DFT results

gas-phase dissociative electron attachment e⁻ + SiCl2(OiPr) → SiCl2 + OiPr⁻
functional: CCSD(T)//ωB97X-D3(BJ)
remark: not checked against measurements
thermochemical threshold Eth(0 K): 1.34 eV

amorphous-phase InGaZnO4, O atom (bonded to 1 In and 2 Ga; 2.90 Å from the defect) at an O vacancy holding two H (charge +2; as one H on metal and a hydroxyl; the missing O was bonded to 2 In and 1 Ga; nearest metals Ga at 1.8 Å, In at 2.1 Å, In at 3.0 Å, Ga at 3.7 Å and Ga at 3.7 Å)
functional: HSE06 on r2SCAN geometries
remark: such values missed their lab check; a learned potential made the glass
¹⁷O QCC (C_Q): 4.59 MHz

cyclo[CH2CH2CH2CH2CH2CH2CH2CH2] adsorbed on Ir(111)
functional: optB88-vdW//rev-vdW-DF2
remark: the same calculation in rev-vdW-DF2 missed its lab check
adsorption energy, with more negative values meaning stronger binding: -0.93 eV
reaction energy of formation from gaseous CH4 and gaseous H2: 4.53 eV

SiMe2(NMe2)2 adsorbed on bare anatase TiO2(101), coverage 0.86 × 10¹⁴ cm⁻², molecular state
functional: r2SCAN+rVV10
remark: not checked against measurements
Ead (negative values indicate attraction to the surface): -1.56 eV

non-crystalline SiO2 with 4.1 surface OH groups per square nanometer, (cyclopentadienyl)tris(dimethylamido)hafnium adsorbed on a full inhibitor layer of (dimethylamino)trimethylsilane (bound by SiMe3(NMe2) + H* → SiC3H9* + C2H7N; 2.8 per nm²), lateral cell area: 1.45 nm²
functional: rev-vdW-DF2//r2SCAN+rVV10
remark: not checked against measurements; one patch of a glass that a learned potential made; the slab has a lower form
E_ads of the molecule (negative = bound): -0.53 eV

wurtzite Al0.75Sc0.25N doped with 16.7% La on the cation sites, biaxially strained (-2%) (0001) film, single Al28Sc12La8N48 SQS, coherent polarization reversal through the layered hexagonal phase
functional: r2SCAN+rVV10
V/N_cation at the transition state: 25.06 Å^3
axial ratio c/a at the transition state: 1.616
theoretical VBM–CBM gap (at the transition state): 2.02 eV

m-HfO2, W_i
functional: hybrid DFT (HSE06)
remark: a lower state may be missing; this method missed its lab check on levels
emission FWHM at 300 K for hole capture in charge state +2: 0.60 eV

ZrRuAs (P-62m)
functional: DFT (r2SCAN)
unit cell dimension a: 6.592 Å
lattice parameter c: 3.923 Å
measured: a = 6.586, c = 3.891 Å

clean (0001) surface of ruthenium, reaction Hf(OiPr)4 → Hf(OiPr)3* + OiPr* (Hf(OiPr)4 = tetraisopropoxohafnium), lateral cell area: 1.57 nm²
functional: r2SCAN+rVV10
remark: the saddle may be that of another motion
dTS(Hf–O) of the bond cleaved in the reaction: 3.51 Å
lower bound for the imaginary normal-mode frequency of the first-order saddle point: 96 cm⁻¹

amorphous Si3N4 with 4.3 NH2 and 4.3 NH per nm², MoO2Cl2 adsorbed on a full inhibitor layer of trichloro(propyl)silane (bound by Si(nPr)Cl3 + H* → SiC3H7Cl2* + HCl; 2.6 per nm²), less one molecule per cell,, 1.16 nm² cell, gas at 10 Pa
functional: transition-state theory on r2SCAN+rVV10
remark: not checked against measurements; one patch of a glass that a learned potential made; the slab has a lower form; with estimated vibrations
log10 θ_mol,eq (fractional, non-reactive) at 400 °C: -8.7

amorphous In-Zn oxide (In:Zn = 1:5), Zn atom (bonded to 4 O at 2.00 to 2.05 Å), defect-free, quenched sample 1
functional: DFT (r2SCAN)
remark: such values missed their lab check; a learned potential made the glass
QCC C_Q for Zn-67: -14.8 MHz
η (EFG): 0.40

AlN, V_N-O_N complex, charge -1, spin 1/2, about Cs symmetry, nucleus: Al with 4 N at 1.86 to 1.90 Å, 5.2 Å from the atom with the most spin, mean of 2 alike
functional: PBEsol on HSE06 geometries
remark: the sign means little, as η is near 1
e²qQ/h of ²⁷Al: 2.29 MHz